{"compound": "BiSbSeTe2", "space_group": "P2/m", "system": "-1.5% uniaxial strain along [010]", "method": "r2SCAN+rVV10", "calculated band-gap energy [eV]": 0.34}
{"compound": "ZrMo2NbN4", "space_group": "P4/mmm", "system": "lattice parameters set to ZrTi2NbN4 values", "method": "hybrid DFT (HSE06)", "density of states within about 0.2 eV of the Fermi energy [states/eV per atom]": 0.469}
{"compound": "BaSrZrPdO6", "space_group": "F-43m", "method": "DFT-LDA", "formation enthalpy [eV/atom]": -2.81}
{"compound": "Ca2N2S", "space_group": "C2/c", "system": "uniaxially strained by -0.8% along [010]", "method": "DFT (r2SCAN)", "density of states within about 0.2 eV of the Fermi energy [states/eV per atom]": 0.458, "elastic strain energy [meV per atom]": 0.219, "uniaxial normal stress (compression negative) [GPa]": -0.561}
{"compound": "MgCdTeS", "space_group": "Pm", "system": "sheared by +3.6% between the [001] and [010] axes", "method": "hybrid DFT (HSE06)", "calculated direct band gap [eV]": 1.886, "elastic strain energy [meV per atom]": 1.457, "τ_shear [GPa]": 0.438}
{"compound": "AlB5P5As", "space_group": "Pm", "method": "PET-OMat-S (machine-learned potential)", "remark": "without LO-TO splitting", "maximum zone-center phonon frequency (no LO-TO splitting) [cm^-1]": 746}
{"compound": "CoAl2", "space_group": "P-62m", "method": "DFT (PBEsol)", "mean atomic volume [Å^3/atom]": 12.8}
{"compound": "TiSiS4", "space_group": "I41/amd", "method": "GLLB-SC", "directional harmonic mean hole mass ⟨1/mh*⟩⁻¹ [m_0]": 1.057}
{"compound": "CaTl2I4", "space_group": "C2/m", "system": "uniaxially strained by -2.4% along [010]", "method": "hybrid DFT (HSE06)", "calculated direct band gap [eV]": 3.559}
{"compound": "Sr2Au2NiO2Se2", "space_group": "I4/mmm", "system": "lattice parameters set to Sr2Ag2NiO2Se2 values", "method": "DFT (PBEsol)", "mean distance to the closest neighbouring atom [Å]": 2.477, "avg. NN distance at the Au site (8 neighbors) [Å]": 2.800}
{"compound": "CdZn3S4", "space_group": "R3m", "lab value": "Cd0.25Zn0.75S (alloy, P63mc): band gap = 3.2 eV (film, optical absorption)", "method": "DFT (r2SCAN)", "calculated direct band gap [eV]": 2.055}
{"compound": "Sc3GaAl2N6", "space_group": "P3m1", "system": "on the lattice of In3GaAl2N6", "method": "DFT (r2SCAN)", "calculated direct band gap [eV]": 3.280}
{"compound": "ScZrRuAu", "space_group": "P4mm", "method": "vdW-DF3-opt2", "remark": "doubtful", "⟨vF⟩ [10⁵ m/s]": 3.592}
{"compound": "TaZrWMo", "space_group": "F-43m", "method": "hybrid DFT (HSE06)", "remark": "doubtful: it includes the strain energy of another functional's geometry", "formation enthalpy [eV/atom]": 0.08}
{"compound": "In3GaSe4", "space_group": "R3m", "method": "MACE-MPA-0+D3(BJ) (machine-learned potential)", "bulk modulus K [GPa]": 27}
{"compound": "GaAlSb2", "space_group": "R3m", "system": "-1.2% (0001) biaxial strain", "method": "hybrid DFT (HSE06)", "calculated direct band gap [eV]": 1.133}